Simulation summary

## ordered Ge0.2Si0.8 [I41/a], Vac_Ge^{0} center, 40-atom simulation cell, Si-rich chemical potentials
vdW-DF3-opt1 results
remark: doubtful: it includes the strain energy of another functional's geometry
energy of formation: 3.73 eV

## ordered Hg0.5Zn0.5Se [P1], Vac_Zn^{0} center (site 1 of 2), 32-atom supercell, elemental reference states
PBEsol results
energy of formation: 2.72 eV

## Pd5Zn2Al(100) surface [I4/mmm], 8.0-Å-thick slab
PET-OMat-S (machine-learned potential) results
surface energy per unit area: 1.30 J/m²

## zinc-blende aluminum phosphide [F-43m], Sb_P center, on 1 of 27 sublattice sites
AK13 results
calculated largest spacing between adjacent energy levels near the Fermi level: 2.719 eV
calculated gap between the highest occupied and lowest unoccupied levels: 2.719 eV
measured: undoped AlP (F-43m): band gap 2.45 eV (300 K, indirect absorption edge)